DFT results

Q: What does DFT-HSE06 give for La2Ge2Se (R-3m) (+2.25% shear strain between [0001] and [11-20])?
A: The computed E$_g$ is 0.00 eV.

Q: What does evGW0@PBEsol give for Cs$_2$SSe$_3$SrZn$_2$ (Cm, no. 8)?
A: The computed E$_g$ is 3.17 eV.

Q: What does rSCAN give for Al4NP2As (Amm2)?
A: The computed E$_g$ is 0.00 eV.

Task: estimate the HISS+SOC result for ordered Cs$_{0.5}$Rb$_{0.5}$HgBi (P4mm, no. 99).
Answer: computed E$_g$ 0.00 eV

Q: What does GW (G0W0@PBE) give for ordered Hf$_{0.5}$Zr$_{0.5}$GeO$_4$ (I$\bar{4}$, no. 82)?
A: The computed E$_g$ is 5.98 eV.

Q: What does DFT-HSE06 give for NaMgAs (P-6m2)?
A: The computed E$_g$ is 0.45 eV.

Q: What does DFT-HSE06 give for ZnCd3SSe2Te (Cm)?
A: The computed E$_g$ is 1.34 eV.

Q: What does HISS give for Al$_3$V$_2$ (C2/m, no. 12)?
A: The computed E$_g$ is 0.00 eV.

Task: estimate the DFT-r2SCAN result for As$_2$Ga$_2$InN (Imm2, no. 44) (under +1.12% shear between [100] and [001]).
Answer: computed E$_g$ 0.00 eV

Q: What does SCAN+rVV10 give for In2SbAs (P4/mmm)?
A: The computed E$_g$ is 0.00 eV.
In the lab, InAs0.50Sb0.50 (alloy, zinc blende, F-43m) shows a band gap of 0.11 eV (film, 5 K, magneto-infrared transmission).

Q: What does DFT (LDA) give for AgCu$_2$Ni$_9$ (C2/m, no. 12)?
A: The computed E$_g$ is 0.00 eV.

Task: estimate the DFT (LDA) result for Ge$_3$N$_4$ (I$\bar{4}$3d, no. 220).
Answer: computed E$_g$ 1.93 eV